Simulation summary

| Compound | Symmetry | Case | Functional | Remark | Result | measured |
|---|---|---|---|---|---|---|
| tetraarsenic triselenide | R3̄m | - | vdW-DF-cx | - | bulk modulus 53 GPa | - |
| Y2Ga2AlN5 | R-3m | - | r2SCAN meta-GGA | - | hole mass (harmonic mean over directions) 0.503 m_e | - |
| CuRb₂F₅ | P4/mmm | - | SevenNet-l3i5 (machine-learned potential) | not the ground state | shear modulus (Hill average) 11.21 GPa; Young's modulus (Hill average) 28.56 GPa; elastic constant C11 34.93 GPa; elastic constant C12 4.64 GPa; elastic constant C13 16.29 GPa; elastic constant C33 59.12 GPa | - |
| diamond (carbon) | - | -1.2% uniaxial strain along [111] | DFT-LDA | - | energy relative to the unstrained cell 3.307 meV/atom; uniaxial stress, positive in tension -15.45 GPa | - |
| Zr₂SiAsTe₂ | P4̄m2 | on the lattice of Zr2GeAsTe2 | HSE06+D3(BJ) | - | lowest optical phonon at the zone centre (negative if imaginary) 106.5 cm⁻¹ | - |
| BiTiLaO₆ | P312 | - | GGA-PBEsol | - | volume 14 Å³/atom | - |
| CaSe2 | Cmcm | - | GGA-PBEsol | - | energy of formation -1.2 eV/atom | - |
| FeMnSi₈ | Cmmm | - | DFT-LDA | - | density of states within about 0.2 eV of the Fermi level 0.507 states/eV per atom | - |
| CoV | Pm3̄m | - | PET-OMat-S (machine-learned potential) | - | energy of formation -0.1 eV/atom | - |
| SnIrTiLi | F4̄3m | - | AM05 | - | volume 15 Å³/atom | - |
| InCuCa₂ | P4/mmm | - | HSEsol | - | density of states within about 0.2 eV of the Fermi level 0.577 states/eV per atom | - |
| W₂BaS₆ | C2/m | - | PET-MAD-S 1.6 (machine-learned potential) | without LO-TO splitting | top optical phonon 434 cm-1 | - |
| Mg2SnSe4 | I-42m | - | HSE06 hybrid DFT | - | elastic Debye temperature 192.3 K | - |
| Mo₄Mn | R3̄m | - | DFT-LDA | not the ground state | net moment 0.0 μB/atom | - |
| SrSiO3 | Pm-3m | at 5 GPa | rigid-ion Morse (force field) | - | volume 10 Å³/atom | SrSiO3 (C2/c) at ambient pressure: volume 14.92 Å³/atom (293 K, diffraction) |
| InAlMg₆ | P4/mmm | - | DFT-LDA | doubtful: it includes the strain energy of another functional's geometry | energy of formation -0.1 eV/atom | - |
| Sb₂AsS₂ | C2/m | at 3 GPa | r²SCAN+D3(BJ) | - | volume 23 Å³/atom | Sb2AsS2 (C2/m) at ambient pressure: volume 24.04 Å³/atom (diffraction) |
| Sr2Zn3Al4Si | P-4m2 | - | r²SCAN+rVV10 | - | density of states within about 0.2 eV of the Fermi level 0.286 states/eV per atom | - |
| SnCaTe₂ | P4/mmm | - | DFT-LDA | without LO-TO splitting | top optical phonon 180 cm-1 | - |
| WNi3 | I4/mmm | - | MACE-MPA-0 (machine-learned potential) | - | lowest optical phonon at the zone centre (negative if imaginary) 143.3 cm⁻¹ | - |
| AlCu₂Pt₂ | I4/mmm | - | GGA-PBEsol | - | volume 13 Å³/atom | - |
| Ba₄AsP₁₁ | P1 | - | GGA-PBEsol | - | transverse speed of sound in a polycrystal 2.443 km/s; elastic Debye temperature 278.4 K | - |
| CdAl2Se4 | I-42m | - | AM05 | - | volume 26 Å³/atom | CdAl2Se4 (I-4): volume 25.20 Å³/atom (diffraction) |
| chalcopyrite zinc silicon diphosphide | - | -2% uniaxial strain along [110] | r2SCAN meta-GGA | - | calculated smallest direct gap 1.589 eV | unstrained ZnSiP2 (chalcopyrite, I-42d): smallest direct gap 2.98 eV (A transition, pseudodirect material) |
| Sc8In | I4/mmm | - | r2SCAN meta-GGA | - | density of states within about 0.4 eV of the Fermi level 1.568 states/eV per atom | - |
| Al₅PAs₄ | I4̄m2 | - | GGA-PBEsol | - | static permittivity 11 | - |
| Si₃GeTe₄I₄ | P1 | -0.75% biaxial strain in the (010) plane | r²SCAN+D3(BJ) | without LO-TO splitting | top optical phonon 485 cm-1 | - |
| VSn2S3Se3 | R3 | -1.2% biaxial strain in the (0001) plane | rVV10 | without LO-TO splitting | top optical phonon 352 cm-1 | - |
| SrAl2Te2Se2 | Pnc2 | - | r2SCAN meta-GGA | - | static permittivity 10 | - |
| ZnTl2 | I4/mcm | - | DFT-LDA | - | density of states within about 0.2 eV of the Fermi level 0.415 states/eV per atom | - |
| Pb₅S₂Se₂Te | R3m | - | AM05 | doubtful | mean electron mass 0.13 m_e | - |
| Al₂VHf | I4/mmm | - | OFR2 | - | density of states within about 0.2 eV of the Fermi level 0.563 states/eV per atom; mean Fermi velocity 4.091 10⁵ m/s | - |